| Formula | Space group | System | Method | Remark | Result | experimental value |
|---|---|---|---|---|---|---|
| O | P4_2/mnm | - | PBEsol+D3(BJ) | doubtful: it relaxed to a cell whose proportions differ from the given one's by over 8% | largest spin moment on one atom 0.624 μB | - |
| FeC2N2S2 | P-1 | - | Hartree-Fock | - | largest spin moment on one atom 1.822 μB | FeC2N2S2 (C2/m): ordered moment = 4.95 μB (for Fe, 10 K, neutron powder diffraction) |
| HfS3Se5V3 | P3m1 | - | HISS | - | largest spin moment on one atom 1.761 μB | - |
| gamma-Ni2O4Si | - | biaxially strained by +1.6% in the (110) plane, cell otherwise fixed | HSE06 | - | largest spin moment on one atom 1.749 μB; energy relative to the unstrained cell 7.417 meV/atom; mean in-plane stress, positive in tension 7.698 GPa | unstrained Ni2O4Si (Pnma): ordered moment = 2.03 μB (for Ni, 2 K, neutron powder diffraction) |
| Ba2RuAlO6 (barium ruthenium aluminum oxide) | Fm-3m | - | r2SCAN+SOC | not the ground state | largest spin moment on one atom 1.910 μB; largest orbital moment on one atom, in size 0.023 μB | - |
| Fr2MnI6 (francium manganese iodide) | Fm-3m | - | PBEsol | - | largest spin moment on one atom 3.206 μB; Poisson's ratio (Hill average) 0.283; longitudinal speed of sound in a polycrystal 1.683 km/s; transverse speed of sound in a polycrystal 0.927 km/s; elastic Debye temperature 89.77 K | - |
| hexagonal FeInO3 | - | under 3 GPa | r2SCAN+SOC | not the ground state | largest spin moment on one atom 4.130 μB; largest orbital moment on one atom, in size 0.021 μB | - |
| As4BeGeMnSi | I-4 | - | r2SCAN | - | largest spin moment on one atom 4.250 μB; energy of mixing from Be2GeSiAs4 and Mn2GeSiAs4 in the I-4 structure 27.64 meV/atom; density of states within about 0.4 eV of the Fermi level 0.038 states/eV per atom; spin polarisation near the Fermi level 40.23 % | - |
| β-As2Co2O7 | - | under 15 GPa | TM | - | largest spin moment on one atom 2.655 μB | - |
| MgVI4 (magnesium vanadium iodide) | R-3m | - | r2SCAN+rVV10 | - | largest spin moment on one atom 2.684 μB | - |
| C2MgMnO6 | R-3 | - | rVV10+U+SOC | - | largest spin moment on one atom 4.639 μB; largest orbital moment on one atom, in size 0.000 μB | - |
| VCl2 (vanadium chloride) | C2/m | applied [010]–[001] shear of +3% | HISS | - | largest spin moment on one atom 2.634 μB | - |